Calculated properties

compound  space group  case  measured  theory  remark  result
α-quartz SiO2  -  -1% biaxial strain in the (0001) plane  unstrained SiO2 (P3221): highest zone-centre phonon = 1157 cm⁻¹ (1.5 K, infrared reflectivity fit)  PET-OMat-S+D3(BJ) (machine-learned potential)  without LO-TO splitting  top optical phonon 1128 cm⁻¹
GaAl2BN4  No. 156  at 3 GPa  -  DFT-PBEsol  -  volume 9.5 Å³ per atom
NaLuS2  No. 166  +3% uniaxial strain along [1-100]  -  DFT-r2SCAN  -  energy relative to the unstrained cell 6.296 meV/atom; uniaxial stress, positive in tension 3.193 GPa
GeBi2Sb2Te7  No. 164  -  -  rev-vdW-DF2  -  lattice constant a 4.345 Å; lattice constant c 23.90 Å; density 6.915 g/cm³; mean distance to the nearest neighbour 3.059 Å
MoReS4  No. 164  -  -  PBE+D3(BJ)  -  density of states within about 0.4 eV of the Fermi level 0.450 states/eV per atom
GeSb2O6  No. 146  on the lattice of SnSb2O6  -  DFT-HSE06  -  calculated smallest direct gap 2.667 eV
V2HfCN2  No. 156  -  -  DFT-PBE  -  volume 9.9 Å³ per atom
SrPbY4O8  No. 38  on the lattice of SrPbLa4O8  -  DFT-HSE06  -  calculated band gap 4.05 eV
PbSi9  I-4m2  -  -  DFT-PBEsol  doubtful  density of states within about 0.2 eV of the Fermi level 0.084 states/eV per atom
SrCaTi2O6  No. 121  -1.5% biaxial strain in the (001) plane  -  DFT-PBEsol  -  energy relative to the unstrained cell 5.314 meV/atom; mean in-plane stress, positive in tension -4.943 GPa
BeHg3Zn2S6  No. 8  -  -  GLLB-SC  -  calculated band gap 1.44 eV
A-type Lu2O3  -  -  -  DFT-PBEsol  -  mean electron mass 0.39 electron masses